Calculated properties

As measured, LaSe (Fm-3m) has a volume of 27.60 Å³/atom (diffraction). With r2SCAN meta-GGA, we obtain for NaCl-type lanthanum monoselenide a V/N of 28.5 Å3/atom.
In the lab, C (Fd-3m) shows a volume of 5.67 Å³/atom (323 K, diffraction). Calculations on C (carbon) [Fd-3m, cubic] with PET-OMAD-S (machine-learned potential) yield a V/N of 5.6 Å3/atom.